First-principles data

1. Tl2MnSnSe4 (I-42m), on the lattice of Tl2MnSnTe4: CAM-B3LYP net magnetic moment μ 0.00 μB/atom
2. CdSnF<sub>6</sub> (#149): DFT-r2SCAN atomic volume 14.6 Å³/atom [measured: CdSnF6 (R-3): volume 15.06 Å³/atom (diffraction)]
3. NaTlCdSe<sub>2</sub> (#12): DFT-PBEsol atomic volume 27.6 Å³/atom
4. Ga<sub>2</sub>Al<sub>2</sub>N<sub>3</sub>P (#25): DFT-PBEsol aggregate shear-wave velocity V<sub>S</sub> 4.410 km/s, θ<sub>D</sub> from elastic constants 624.5 K
5. ZnHfN<sub>2</sub> (#122), +2.4% (001) biaxial strain, out-of-plane dimension fixed: r²SCAN+D3(BJ) ε(0) 12.0
6. WRuIr<sub>2</sub> (#119), constrained to the WRuNi<sub>2</sub> lattice: DFT-PBEsol (remark: without LO-TO splitting) highest optical phonon frequency at Γ 256 cm⁻¹
7. TaPt2 (I4/mmm): PET-OMAD-S (machine-learned potential) wavenumber of the lowest-lying optical phonon at the Brillouin zone centre (negative if imaginary) 110.1 cm⁻¹
8. Si<sub>7</sub>C (#115), -0.5% (001) biaxial strain: MS1 E(ε) − E(0) 0.613 meV/atom, average in-plane stress (tensile positive) -1.095 GPa
9. CaInAuAl (#36): r²SCAN-L mean density of states in a window of roughly ±0.2 eV centred on E<sub>F</sub> 0.332 states/eV per atom
10. GeSe<sub>2</sub> (#152): DFT-HSE06 density ρ 4.626 g/cm^3, avg. NN distance r<sub>NN</sub> 2.376 Å, unit-cell edge length a 6.215 Å, unit-cell parameter c 7.421 Å, average distance from the Se site to its 2 nearest neighbors 2.381 Å [measured: GeSe2 (orthorhombic): density 4.345 g/cm³]
11. CaRh<sub>2</sub>GaSi (#107), at a pressure of 5 GPa: DFT-PBEsol wavenumber of the lowest-lying optical phonon at the Brillouin zone centre (negative if imaginary) 158.6 cm⁻¹
12. Mo<sub>2</sub>CrMn<sub>3</sub> (#166): r²SCAN+rVV10 atomic volume 12.2 Å³/atom
13. Ta<sub>4</sub>W<sub>5</sub> (#164): PET-OMat-S (machine-learned potential) C<sub>44</sub> 84.10 GPa, Poisson's ratio ν<sub>H</sub> in the Hill approximation 0.351, longitudinal wave speed c<sub>L</sub> in a polycrystal 4.424 km/s, aggregate shear-wave velocity V<sub>S</sub> 2.119 km/s, θ<sub>D</sub> from elastic constants 276.0 K
14. La<sub>2</sub>Ni<sub>3</sub>Ge (#187): DFT-HSE06 B<sub>0</sub> 89 GPa
15. CuAu-ordered CuInS2 (P-4m2), -1.5% biaxial strain in the (110) plane: DFT-r2SCAN E(ε) − E(0) 2.224 meV/atom, average in-plane stress (tensile positive) -1.129 GPa
16. Ag2ZnSe4 (I41/a): DFT-HSE06 formation enthalpy -0.02 eV atom⁻¹
17. RuIrPbO<sub>6</sub> (#149), at a pressure of 8 GPa: DFT-HSE06 (remark: doubtful) calculated energy band gap 0.00 eV
18. Sc2IrCu (Fm-3m): DFT-r2SCAN unit-cell edge length a 6.453 Å, density ρ 8.544 g/cm^3, avg. NN distance r<sub>NN</sub> 2.794 Å
19. Hf<sub>2</sub>PdAl<sub>3</sub> (#166): DFT-HSE06 wavenumber of the lowest-lying optical phonon at the Brillouin zone centre (negative if imaginary) 111.2 cm⁻¹
20. VHfCN (#129): DFT-HSE06 calculated energy band gap 0.00 eV
21. In<sub>3</sub>GaSb<sub>4</sub> (#25): DFT-PBEsol wavenumber of the lowest-lying optical phonon at the Brillouin zone centre (negative if imaginary) 35.41 cm⁻¹, direction-averaged lattice contribution to the thermal conductivity at 300 K 9.180 W/mK, mean κ<sub>lat</sub> of the monoisotopic crystal at T = 300 K 9.228 W/mK
22. ScCo2Zr (Fm-3m): HSE03 (remark: without LO-TO splitting) highest optical phonon frequency at Γ 251 cm⁻¹
23. Al4AsSb3 (R3m): DFT-PBEsol conduction-band effective mass 0.10 m_e
24. ZnIn2Te4 (I-4): PET-OMAD-S (machine-learned potential) C<sub>44</sub> 21.39 GPa, Poisson's ratio ν<sub>H</sub> in the Hill approximation 0.272, longitudinal wave speed c<sub>L</sub> in a polycrystal 2.971 km/s, aggregate shear-wave velocity V<sub>S</sub> 1.662 km/s, θ<sub>D</sub> from elastic constants 172.3 K